Calculated properties

crystal  space group  case  functional  volume per atom [Å³/atom]  experiment
triclinic La7Ta3W4O30  P-1  -  r2SCAN+rVV10  13.0  -
rhombohedral LaGd15Cu16O48  R32  -  r2SCAN+U  10.9  -
YIn8Ga16Al7O48  C2  -  r2SCANh  11.1  -
triclinic Li7W5O16  P1  -  r2SCAN+U  10.7  -
rhombohedral Pr3Th5As8  R-3m  -  r2SCAN+rVV10  27.2  -
monoclinic Cs7Fe4F15  P2_1/c  -  r2SCAN+U  19.8  volume = 19.86 Å³/atom (diffraction)
orthorhombic CaCd2Se2S  Cmc2_1  -  r2SCAN+rVV10  29.2  -
monoclinic Ge4SiSe6  Cc  -  r2SCAN+rVV10  27.4  -
monoclinic Ag2TeBr6  P2_1/c  -  r2SCAN+rVV10  27.7  -
Ca3V2O8  C2/m  -  r2SCAN  12.9  -
tetragonal LaScSi  I4/mmm  without spin polarization  r2SCAN  25.5  -
Sc3ZrO  Cm  -  PBEsol  18.4  -
orthorhombic AgZn4  Immm  -  r2SCAN  14.8  -
Pt7Au  Fm-3m  -  r2SCAN  15.6  -
orthorhombic HfRhSi  Pnma  -  PBEsol  15.4  -
triclinic La8V7MoO32  P1  -  HSE06  14.0  -
hexagonal AgRhO2  P6_3/mmc  -  r2SCAN+U+rVV10  12.6  -
orthorhombic Fe2VSe3  Cmcm  -  r2SCAN  18.1  -
tetragonal Ca2MnO4  I4_1/acd  -  r2SCAN+U  11.5  -
orthorhombic SrLa2Al2O7  Cmcm  -  r2SCAN  11.9  -
beta-NaFeO2-type ZnGeN2  -  -  HSE06  11.4  volume = 11.40 Å³/atom (diffraction)
Ca24CrRu5O36  P-3  -  r2SCAN  12.6  -
orthorhombic Y2AsS  Pnma  -  r2SCAN  23.7  -
monoclinic Ba3YbTi4(PO4)8  C2  without spin polarization  r2SCAN+U  13.5  -